Q: What does DFT (PBEsol) give for TaV2CN2 (Cm)?
A: The calculated band gap is 0.0 eV.

Q: What does DFT (PBEsol) give for Al4PAs2Sb (I-4) (in the Ga4PAs2Sb lattice)?
A: The calculated band gap is 0.9 eV.

Q: What does r2SCAN meta-GGA give for Mg2ZnCu3 (R-3m)?
A: The calculated band gap is 0.0 eV.

Task: estimate the r2SCAN meta-GGA result for AuBiOTe (Cmme) (at 1.5 GPa).
Answer: calculated band gap 0.3 eV

Q: What does HSE06 hybrid DFT give for LaPtSn (P-6m2) (-1.2% equibiaxial strain in (11-20))?
A: The calculated band gap is 0.0 eV.

Q: What does N12 give for SrAl2PtPb (Fmm2)?
A: The calculated band gap is 0.0 eV.

Task: estimate the MS-B86bl result for TiTaCo2Ge2 (P4mm).
Answer: calculated band gap 0.0 eV

Task: estimate the HSE06 hybrid DFT result for K4H2ClBr (P2/m) (P = 8 GPa).
Answer: calculated band gap 5.5 eV

Q: What does SOGGA11-X give for B5N4P (I-4) (under uniaxial strain of +2.4% in the [001] direction)?
A: The calculated band gap is 6.0 eV.

Task: estimate the HSE06+D3(BJ) result for TiPb2S3Se3 (P3m1).
Answer: calculated band gap 0.4 eV

Q: What does HSE06+D3(BJ) give for HfZrSe2Te2 (C2/m) (-1.6% biaxial strain in the (100) plane)?
A: The calculated band gap is 0.0 eV.

Q: What does HSE06 hybrid DFT give for MgMn2Au2Sn (Imm2) (remark: not the ground state; doubtful: it relaxed to a cell whose proportions differ from the given one's by over 8%)?
A: The calculated band gap is 0.0 eV.

Task: estimate the HSE06+D3(BJ) result for Hf2ZrTiS4Se4 (C2/m).
Answer: calculated band gap 0.7 eV

Task: estimate the DFT (PBEsol) result for Sr2AuAs (R-3m) (in the Sr2AuP lattice) (remark: doubtful: the gap is so narrow that the bands may be crossed or inverted).
Answer: calculated band gap 0.0 eV

Q: What does LDA (VWN) give for CaMg5As4 (P-3m1)?
A: The calculated band gap is 1.0 eV.

Task: estimate the MS2 result for HfMo2N (Cmmm) (in the HfTi2N lattice).
Answer: calculated band gap 0.0 eV

Q: What does r²SCAN+SOC give for ZrCuSi2 (P4/nmm)?
A: The calculated band gap is 0.0 eV.

Q: What does HISS+SOC give for nickel(II) telluride (Cmcm)?
A: The calculated band gap is 0.0 eV.

Task: estimate the HSE06 hybrid DFT result for HfTiN2 (Pmmn).
Answer: calculated band gap 0.0 eV

Q: What does r2SCAN meta-GGA give for In3Ga3P4As2 (P3m1)?
A: The calculated band gap is 0.5 eV.

Q: What does HSE06 hybrid DFT give for Li2TeBr4I2 (I4/m)?
A: The calculated band gap is 1.0 eV.

Task: estimate the HSE03 result for Sr2AlAsO6 (Fm-3m) (under uniaxial strain of +2% in the [111] direction).
Answer: calculated band gap 2.8 eV

Task: estimate the HSE06 hybrid DFT result for InAlPAs (Pmm2) (under uniaxial strain of +1.5% in the [001] direction).
Answer: calculated band gap 1.6 eV

In experiments on AgGaO2 (R-3m), the optical gap is 2.38 eV (optical onset).
Task: estimate the mBEEF result for delafossite silver gallium oxide (R-3m).
Answer: calculated band gap 1.0 eV